Calculated properties

Crystal, Symmetry, expt., Method, Mean atomic volume [A^3/atom]
barium sulphate, P2₁/m, BaSO4 (Pnma): volume = 14.44 Å³/atom (diffraction), PBE, 15.3
BCdGaO₄, I4̄, -, r²SCAN, 11.5
LiScTe₂, I4̄2d, -, r2SCAN+rVV10, 33.3
MnPtF6, Fm-3m, MnPtF6 (R-3): volume = 13.30 Å³/atom (diffraction), r²SCAN, 15.7